First-principles data

PBE+SOC run on rock-salt LiBr in Fm-3m finished: calculated minimum direct band gap = 4.734 eV [expt.: band gap = 7.6 eV]
r2SCAN run on tetragonal LaC2 finished: ρλ perpendicular to the c-axis = 14.53 10⁻¹⁶ Ω m², ρλ product along [001] = 9.361 10⁻¹⁶ Ω m²
PBE run on ordered Mg0.875Zn0.125 in P-6m2 finished: calculated E_gap = 0.00 eV
PBEsol run on Al3P2Sb in I-4m2, -0.8% biaxial strain in the (001) plane finished: strain perpendicular to the (001) plane = 0.845 %
RPBE run on cubic antiperovskite Ca3NSb, uniaxial strain ∥ [001]: +1.6%, transverse dimensions constant finished: hole effective mass mh* harmonically averaged over directions = 0.179 mₑ, elastic strain energy = 2.127 meV per atom, uniaxial stress σ (positive in tension) = 1.709 GPa
LDA run on D022 TaAl3 in I4/mmm finished: density of states N(E) averaged over approximately EF ± 0.2 eV = 0.153 states/eV per atom, Fermi-surface average of vF = 3.419 10⁵ m/s
PBE run on zincblende CdS in F-43m, (111) plane strained biaxially by -1.5% finished: CBM effective mass = 0.12 mₑ [expt.: unstrained CdS (wurtzite, P63mc): electron mass = 0.21 m_e (300 K)]
GFN1-xTB (tight binding) run on TiO in P6_3/mmc finished: density of states N(E) averaged over approximately EF ± 0.2 eV = 1.654 states/eV per atom, Fermi-surface average of vF = 1.071 10⁵ m/s
PBE run on Ca2ZnN2 in I4/mmm, +1.6% biaxial strain in the (001) plane, other dimensions held finished: elastic strain energy = 3.831 meV per atom, avg. in-plane stress (+ = tension) = 2.561 GPa, hole effective mass mh* harmonically averaged over directions = 0.766 mₑ
PBEsol run on VWSi4 in P4/mmm finished: a-axis lattice constant = 3.158 Å, c-axis lattice parameter = 7.784 Å, calculated density = 7.426 g cm⁻³, ⟨dNN⟩ = 2.540 Å
PET-OMat-S (machine-learned potential) run on zincblende AlSb finished: volume per atom = 30.2 A^3/atom [expt.: volume = 28.86 Å³/atom (diffraction)]
PBEsol run on InGaN2 in P3m1, -3% biaxial strain in the (0001) plane finished: strain perpendicular to the (0001) plane = 1.800 %
revPBE run on FeSi-type RuSi finished: calculated E_gap = 0.24 eV [expt.: band gap = 0.26 eV (electrical transport)]
MACE-MPA-0 (machine-learned potential) run on HfTaC2 in P4/mmm (remark: without LO-TO splitting) finished: ω_max(Γ) = 638 1/cm
PBEsol run on ordered K0.5Na0.5Cl in P4/mmm finished: bulk modulus K = 22 GPa
PBEsol run on CaC2-I in I4/mmm finished: c44 = -1.97 GPa
PBE run on alpha-MoB2 in P6/mmm finished: volume per atom = 8.8 A^3/atom [expt.: volume = 8.36 Å³/atom (diffraction)]
HSE06@PBE run on rock-salt BaSe in Fm-3m, +1% biaxial strain in the (001) plane finished: calculated minimum direct band gap = 2.969 eV [expt.: unstrained BaSe (NaCl type, Fm-3m): smallest direct gap = 3.66 eV (single crystal, 2 K, direct gap at X point)]
GW (G₀W₀@PBE) run on B3 BeSe, (001) plane strained biaxially by -1.5% finished: calculated E_gap = 3.64 eV [expt.: unstrained BeSe (adamantine, F-43m): band gap = 4.3 eV (300 K)]
PBEsol run on SrZn2Ge2 in I4/mmm finished: calculated density = 6.079 g cm⁻³, ⟨dNN⟩ = 2.702 Å, a-axis lattice constant = 4.353 Å, c-axis lattice parameter = 10.48 Å, mean Zn-site bond distance (CN = 4) = 2.565 Å [expt.: a = 4.391, c = 10.632 Å (powder XRD)]
PBE run on NbMoHfC in P-6m2 finished: calculated E_gap = 0.00 eV
LDA run on GaBP2 in P-4m2 finished: GH = 83.04 GPa, Young's modulus E in the Hill approximation = 203.6 GPa, c11 = 237.8 GPa, c12 = 41.23 GPa, c13 = 80.46 GPa, c33 = 239.5 GPa
PBEsol run on SrHgO2 in R-3m finished: lowest q = 0 optical phonon frequency ν_opt (minus sign if imaginary) = 94.59 1/cm
LDA run on RuAl in P-6m2 finished: volume per atom = 13.4 A^3/atom [expt.: RuAl (Pm-3m): volume = 13.39 Å³/atom (diffraction)]